Computed values

Na3AlO3 (space group P-1, triclinic) | r2SCAN meta-GGA | crystal density: 2.58 g/cm3 | E_coh: 4.41 eV/atom
Ce2IrAg (space group P21/m) | r2SCAN meta-GGA (remark: the magnetic order is undecided) | magnetic moment: 0.51 μB per atom
Fe2CoB2 (space group P4/mbm, tetragonal) | r2SCAN meta-GGA | maximum local magnetic moment: 2.35 Bohr magnetons | magnetic polarization J: 1.68 T | absolute spin polarisation at the Fermi level: 45 % | min(E_non-FM) − E_FM: 116 meV per magnetic atom
TiAl2Ge (space group Cmcm) | r2SCAN meta-GGA | ΔE_f: -0.25 eV/atom
TbCrSi(21-30) slab (space group P-62m, hexagonal) | r2SCAN meta-GGA | surface formation energy: 1.56 J m-2
Ag2O3 (space group Fdd2) | r2SCAN+rVV10 | volume: 12.2 Å3/atom; vs expt.: volume 12.36 Å³/atom (diffraction)
FeSn(BO3)2 (space group R-3) | r2SCAN meta-GGA | ΔE_f: -2.13 eV/atom
CeThO4 (space group P-3m1, trigonal) | r2SCAN+rVV10 | volume: 13.9 Å3/atom